Y2In (P63/mmc): calculated and measured properties

Volume: calculated: PET-MAD-S 1.6 (machine-learned potential) 28.21 Å³/atom; SevenNet-l3i5 (machine-learned potential) 28.65 Å³/atom; r2SCAN+SOC 28.41 Å³/atom; PBEsol 27.22 Å³/atom; r2SCAN 28.43 Å³/atom; revTPSS 27.68 Å³/atom; vdW-DF-cx 27.45 Å³/atom; r2SCAN+rVV10 28.05 Å³/atom; PET-OMat-S (machine-learned potential) 28.39 Å³/atom; SevenNet-0 (machine-learned potential) 28.65 Å³/atom; HSE06 28.56 Å³/atom; vdW-DF-C09 27.25 Å³/atom; PBE+rVV10L 28.08 Å³/atom; PBE 28.53 Å³/atom | experiment: 28.26 Å³/atom (diffraction)
Lattice constant a: calculated: PBE 5.395 Å; r2SCAN 5.392 Å; PBEsol 5.318 Å | experiment: 5.36 Å (powder); 5.37 Å (diffraction)
Lattice constant c: calculated: r2SCAN 6.776 Å; PBEsol 6.642 Å; PBE 6.753 Å | experiment: 6.765 Å (powder)